Computed values

We ran PET-OMAD-S (machine-learned potential) on a sheet of gallium telluride and found that its frequency of the lowest Γ-point optical mode (negative values denote imaginary frequencies) is 42.07 cm⁻¹. We ran HSE06@PBE on trigonal W4SSe7 (No. 156) and found that its calculated band gap is 1.15 eV. When rhombohedral Zr3Si3N8 (No. 146) is calculated with DFT-PBEsol, the elastic stiffness c13 is 87.48 GPa, the elastic stiffness c33 is 349.4 GPa, the elastic stiffness c44 is 66.69 GPa, the ν_VRH is 0.302, the longitudinal wave velocity of the polycrystalline aggregate is 7.313 km s⁻¹ and the S-wave velocity of the polycrystalline material is 3.893 km s⁻¹. We ran revPBE on cubic NaCaNbBiO6 (No. 216) (remark: doubtful: it includes the strain energy of another functional's geometry) and found that its E_form is -1.87 eV per atom. When orthorhombic Ti3Co2NiSi3 (No. 38) (under biaxial strain of +1.5% in the (001) plane) is calculated with DFT-PBE, the a is 3.759 Å, the cell length b is 10.60 Å, the cell length c is 6.007 Å, the density is 5.612 g/cm³, the mean nearest-neighbour (NN) spacing is 2.416 Å and the shortest Ti–neighbor distance in the first coordination shell is 2.576 Å. We ran PET-MAD-S 1.6 (machine-learned potential) on In4GaAlSb6 (P3m1) and found that its bulk elastic modulus is 45 GPa. When tetragonal La4NiCu2Bi8 (No. 121) is calculated with DFT-PBE, the net magnetization is 0.00 Bohr magnetons per atom. When hexagonal tantalum nitride (No. 194) is calculated with DFT-PBE (remark: doubtful), the average Fermi velocity is 4.098 10⁵ m/s. We ran AM05+U on K2SrH2Br2 (P4/mmm) and found that its CBM effective mass is 0.75 mₑ. We ran AM05 on orthorhombic CdSb2 (No. 33) and found that its average volume per atom is 35.5 Å³/atom. When trigonal molybdenum monocarbide (No. 156) (under biaxial strain of +1.5% in the (0001) plane) is calculated with PET-OMat-S (machine-learned potential), the ΔE vs. the undeformed cell is 8.708 meV per atom and the average in-plane stress (tensile positive) is 7.445 GPa. When GeSi11C2 (R3m) is calculated with PET-OMat-S (machine-learned potential), the average volume per atom is 17.6 Å³/atom. In the lab, CaB2SnO6 (R-3) shows a volume of 10.96 Å³/atom (diffraction). When CaB2SnO6 (R-3) is calculated with PET-OMat-S (machine-learned potential), the average volume per atom is 11.4 Å³/atom. We ran DFT (r2SCAN) on SrGaAl2Si (P-3m1) (-1% uniaxial strain along [1-100]) and found that its average volume per atom is 23.2 Å³/atom. When monoclinic MgZn2O3 (No. 8) is calculated with MACE-MPA-0 (machine-learned potential), the E_form is -1.97 eV per atom. When trigonal Cd2Zn2S3Se (No. 156) (+1.5% equibiaxial strain in (0001), other strain components zero) is calculated with DFT-PBE, the calculated band gap is 0.85 eV. When hexagonal HfCo6Ge3Si3 (No. 187) is calculated with DFT (LDA), the calculated band gap is 0.00 eV. We ran DFT (r2SCAN) on rhombohedral InGa4Sb5 (No. 160) and found that its calculated band gap is 0.00 eV. When monoclinic In4S3Te3 (No. 12) is calculated with r²SCAN+rVV10, the shortest Te–neighbor distance in the first coordination shell is 2.802 Å and the first-shell Te bond distance (max.) is 3.098 Å. Experimentally, AlAs (F-43m) has a volume of 22.67 Å³/atom (diffraction). When zincblende aluminum arsenide is calculated with DFT-PBEsol, the average volume per atom is 22.8 Å³/atom. When monoclinic Fe3Ni3C2 (No. 5) is calculated with PET-OMat-S (machine-learned potential), the VRH shear modulus G is 80.84 GPa and the VRH Young's modulus is 215.6 GPa. When HfV2W3 (Cmmm) is calculated with DFT (LDA), the E_form is 0.02 eV per atom. We ran DFT (LDA) on cubic InSn3 (No. 225) (uniaxial strain ∥ [111]: +0.8%) (remark: doubtful) and found that its average Fermi velocity is 10.72 10⁵ m/s. We ran revTPSS on Ba2SnPbO6 (P4/mmm) (at 12 GPa) (remark: doubtful: the gap is so narrow that the bands may be crossed or inverted) and found that its calculated minimum direct band gap is 0.865 eV. We ran DFT (r2SCAN) on MgCdZn8Se10 (P3m1) and found that its harmonic mean of the directional hole effective masses is 0.504 mₑ. We ran DFT-PBE on trigonal Mg2CdZn3O6 (No. 156) (under biaxial strain of +1% in the (11-20) plane) and found that its a is 3.111 Å, its cell length c is 15.42 Å, its density is 5.874 g/cm³, its mean nearest-neighbour (NN) spacing is 2.171 Å, its shortest Cd–neighbor distance in the first coordination shell is 2.357 Å and its first-shell Cd bond distance (max.) is 2.371 Å. We ran rev-vdW-DF2 on rhombohedral Co2NF (No. 160) and found that its a is 2.996 Å, its cell length c is 17.00 Å, its density is 5.690 g/cm³ and its mean nearest-neighbour (NN) spacing is 1.864 Å. We ran DFT (LDA) on rhombohedral GeSi3O8 (No. 160) (remark: doubtful: it includes the strain energy of another functional's geometry) and found that its E_form is -2.64 eV per atom. In the lab, NiSi (Pnma) shows a highest zone-centre phonon of 398 cm⁻¹ (film, Raman scattering at room temperature). When orthorhombic nickel monosilicide (No. 59) (uniaxial strain ∥ [010]: -2.4%) is calculated with MACE-MPA-0 (machine-learned potential) (remark: doubtful: it relaxed to a cell whose proportions differ from the given one's by over 8%; without LO-TO splitting), the highest phonon wavenumber at q = 0 (without LO–TO splitting) is 344 cm⁻¹. We ran DFT-PBEsol on Li2PdIn (F-43m) and found that its frequency of the lowest Γ-point optical mode (negative values denote imaginary frequencies) is 144.3 cm⁻¹. When a sheet of VSnS2Se2 (on the lattice of TaSnS2Se2) is calculated with WC, the vacuum work function is 5.88 eV. In the lab, unstrained SiO2 (P41212) shows a volume of 14.36 Å³/atom (301 K, diffraction). We ran Vashishta (force field) on α-cristobalite silica (No. 96) (uniaxial strain ∥ [110]: +1%) and found that its average volume per atom is 13.6 Å³/atom.